DFT results

Calculations on Al7InP6As2 (space group C2) with PBE yield an average ε_∞ of 8.798.
Calculations on Sc3GaO6 (space group R3) with PBEsol yield an average ε_∞ of 4.752, a long-wavelength index of refraction (isotropic average) of 2.180 and an optical birefringence (extraordinary minus ordinary) of -0.076.
Calculations on B2AsN (space group Cm) with AM05 yield an average ε_∞ of 8.446 and a long-wavelength index of refraction (isotropic average) of 2.906.
Calculations on ZrTiO4 (space group I41/amd) with PBE yield an average ε_∞ of 5.192, a long-wavelength index of refraction (isotropic average) of 2.279 and an optical birefringence (extraordinary minus ordinary) of 0.173. Measurements on ZrTiO4 (Pbcn) find a refractive index of 2.2 (film, at 500 nm).
Calculations on MgZnSnGeO6 (space group R3) with PBEsol yield an average ε_∞ of 4.165, a long-wavelength index of refraction (isotropic average) of 2.041 and an optical birefringence (extraordinary minus ordinary) of -0.084.
With PBEsol, we obtain for rocksalt SrTe (space group Fm-3m) an average ε_∞ of 6.208, a long-wavelength index of refraction (isotropic average) of 2.492 and an optical birefringence (extraordinary minus ordinary) of 0.000. In the lab, it shows a refractive index of 2.408 (at 589 nm).
Calculations on B3 AlAs with PBEsol yield an average ε_∞ of 9.527, a long-wavelength index of refraction (isotropic average) of 3.087 and an optical birefringence (extraordinary minus ordinary) of 0.000. In the lab, it shows an electronic permittivity of 8.16 and a refractive index of 3.2 (sphalerite, at 540 nm).
With PBE, we obtain for Pb2HfTiO6 (space group R3m) an average ε_∞ of 6.678.